crystal  symmetry  system  method  remark  compression modulus [GPa]  experiment
Ni2GeSi  Pmm2  -  MACE-MPA-0 (machine-learned potential)  doubtful  158  -
CoFeB  Ima2  -  PET-OMat-S (machine-learned potential)  -  241  -
In3Al5P8  P3m1  -  PET-MAD-S 1.6 (machine-learned potential)  -  75  -
SiC  R-3m  -  PBE  -  191  SiC (phase not stated): bulk modulus 220 GPa (approximate)
LaLuO3  P3m1  -  PBEsol  -  137  -
δ-tungsten mononitride  P-6m2  -  PBEsol  -  406  bulk modulus 342 GPa (powder, hydrostatic volume compression)
MnFe3  Pm-3m  -  MACE-MPA-0 (machine-learned potential)  -  103  -
silicon-III  -  -  LDA  -  92  bulk modulus 117 GPa (Si-III (bc8), pressure derivative fixed at 5, compression)
MgCd2ZnTe4  Cm  -  PBE  -  39  -
HfV2Nb2N5  R3m  -  PET-MAD-S 1.6 (machine-learned potential)  -  254  -
Zr3VC4  Pm-3m  on the lattice of Zr3TaC4  PET-OMat-S (machine-learned potential)  -  198  -
ZrMo2Cr  P2/m  -  PBE  -  194  -
Mg4HfTiO8  P222_1  -  SevenNet-0 (machine-learned potential)  -  139  -
Au3Ni  Pm-3m  on the lattice of Pt3Ni  SevenNet-0 (machine-learned potential)  -  265  -
anatase HfO2  I41/amd  -  MACE-MPA-0+D3(BJ) (machine-learned potential)  -  169  HfO2 (PbCl2 type, Pnma): bulk modulus 340 GPa
BaYAs  I4/mmm  -  SevenNet-l3i5 (machine-learned potential)  -  50  -